Computed values

| formula | space group | case | functional | remark | result | experimental value |
|---|---|---|---|---|---|---|
| ordered Hf₀.₇₅Ti₀.₂₅S₂ | P2/m, monoclinic | +0.75% biaxial strain in the (001) plane | optB88-vdW | - | calculated minimum direct energy gap 0.384 eV | - |
| Sn₅Ge₆Si₃ | R3m, rhombohedral | - | DFT-PBEsol | - | E_f 0.08 eV/atom | - |
| Al₂NiCo | P2/m, monoclinic | +1.5% biaxial strain in the (010) plane | DFT-PBEsol | - | average DOS within approximately ±0.2 eV of the Fermi level 0.716 states/eV per atom; ⟨vF⟩ 3.317 10⁵ m/s; spin polarization near the Fermi level -37.86 %; maximum local spin moment 0.723 μB; E_strain 4.695 meV per atom; mean in-plane stress σ∥ (positive = tensile) 4.149 GPa | - |
| NbZrHf₂O₈ | Amm2, orthorhombic | -0.75% uniaxial strain along [100] | PET-OMat-S (machine-learned potential) | - | E_strain 0.478 meV per atom; uniaxial stress (tension positive) -1.767 GPa | - |
| ordered Sn₀.₂Ge₀.₁Si₀.₇ | Cm, monoclinic | -1% biaxial strain in the (010) plane | DFT-PBE | - | distance from silicon to the furthest atom in its first coordination sphere 2.602 Å; strain perpendicular to the (010) plane 0.513 % | - |
| MoHfN₂ | P-3m1, trigonal | - | PET-MAD-S 1.6 (machine-learned potential) | - | elastic stiffness coefficient c44 204.1 GPa; ν_VRH 0.261; polycrystalline longitudinal sound velocity 6.420 km/s; S-wave velocity of the polycrystalline material 3.653 km/s; Debye temperature derived from elastic moduli 542.4 K | - |
| HfSiC₂ | P6₃mc, hexagonal | - | SevenNet-0 (machine-learned potential) | - | lowest zone-centre optic mode frequency (negative when imaginary) 53.34 cm-1 | - |
| GaB₃N₄ | C2/m, monoclinic | - | r2SCAN+D3(BJ) | - | D_calc 3.296 g/cm^3; average nearest-neighbor distance 1.507 Å; a-axis length 27.30 Å; b-axis lattice constant 2.616 Å; lattice parameter c 4.476 Å; cell angle beta (conventional cell) 94.32 ° | - |
| tetragonal LaC₂ | I4/mmm, tetragonal | -0.8% uniaxial strain along [001] | DFT-PBE | - | average DOS within approximately ±0.2 eV of the Fermi level 0.344 states/eV per atom; ⟨vF⟩ 7.174 10⁵ m/s; E_strain 1.156 meV per atom; uniaxial stress (tension positive) -2.823 GPa | - |
| B1 ScN | - | -3% biaxial strain in the (001) plane | DFT-PBE | - | V/N 11.0 Å^3/atom | unstrained ScN (Fm-3m): volume 10.94 Å³/atom (diffraction) |
| Si2CO6 | C2 | -1.5% biaxial strain in the (001) plane | DFT (LDA) | - | calculated band gap 6.34 eV | - |
| HfSn₂GeP₄ | Cm, monoclinic | - | DFT-PBEsol | - | hole effective mass (harmonic mean over directions) 0.602 mₑ | - |
| MoTaS₃Se | P3m1, trigonal | +1% uniaxial strain along [1-100] | DFT (LDA) | - | V/N 18.3 Å^3/atom | - |
| In4AlP3As2 | R3m | -1.6% biaxial strain in the (0001) plane | MACE-MPA-0 (machine-learned potential) | - | V/N 25.9 Å^3/atom | - |
| monoclinic HfO₂ | - | - | DFT-PBE | without LO-TO splitting | highest Γ-point phonon frequency 740 cm-1 | highest zone-centre phonon 773 cm⁻¹ (Raman scattering) |
| ordered Al₀.₇₅Ga₀.₂₅Te | I422, tetragonal | at 6 GPa | DFT (LDA) | - | calculated band gap 0.00 eV | - |
| kalsilite (KAlSiO4) | P63 | -3% biaxial strain in the (11-20) plane | HSE06@PBE | - | calculated band gap 6.34 eV | - |
| GeBi2SeTe3 | Imm2 | - | PET-OMAD-S (machine-learned potential) | - | lowest zone-centre optic mode frequency (negative when imaginary) -64.70 cm-1 | - |
| KHF₂ | I4/mcm, tetragonal | +0.75% uniaxial strain along [100] | HSE06@PBE | - | calculated minimum direct energy gap 9.817 eV | - |
| LiMgAuSn | F-43m | - | WC | doubtful | ⟨vF⟩ 7.939 10⁵ m/s | - |
| Na2TaNbO6 | R3 | - | DFT-PBE | doubtful | hole effective mass (harmonic mean over directions) 5.060 mₑ | - |
| In3GaTeSe3 | P3m1 | -1.2% biaxial strain in the (0001) plane | PBE+rVV10L | doubtful: the gap is so narrow that the bands may be crossed or inverted | calculated band gap 0.07 eV | - |
| dibasic lead sulfate (Pb₃SO₆) | P2₁/m, monoclinic | - | r2SCAN+rVV10 | - | calculated minimum direct energy gap 3.236 eV | - |
| ordered Sn₀.₅Si₂.₅C | Cm, monoclinic | +3% biaxial strain in the (001) plane | DFT-r2SCAN | - | V/N 17.0 Å^3/atom | - |
| zinc-blende GaN | F-43m | at 10 GPa | DFT-HSE06 | - | calculated band gap 3.41 eV | GaN (zincblende, F-43m) at ambient pressure: band gap 3.23 eV (direct, modulated photoreflectance) |
| ordered GeS₀.₅Se₀.₅ | - | nanosheet | DFT (LDA) | - | ionisation energy 4.53 eV | - |
| CSi7 | Pm | - | DFT-r2SCAN | - | V/N 17.3 Å^3/atom | - |
| NaAgIn2S4 | C2/m | at 1 GPa | PET-MAD-S 1.6+D3(BJ) (machine-learned potential) | - | V/N 20.0 Å^3/atom | - |
| In₂SbBi | P2₁/m, monoclinic | +1.6% biaxial strain in the (001) plane | PET-OMAD-S (machine-learned potential) | - | V/N 28.7 Å^3/atom | - |
| Bi₁₂SnNi₄ | Im-3, cubic | - | DFT-PBE | - | a-axis length 9.706 Å | - |
| Si₂GeN₄ | P2₁/m, monoclinic | -2% uniaxial strain along [010] | DFT-PBEsol | - | E_strain 6.416 meV per atom; uniaxial stress (tension positive) -9.381 GPa | - |
| HfAl₂CaO₆ | Imm2, orthorhombic | at 3 GPa | HSE06@PBE | - | calculated minimum direct energy gap 6.051 eV | - |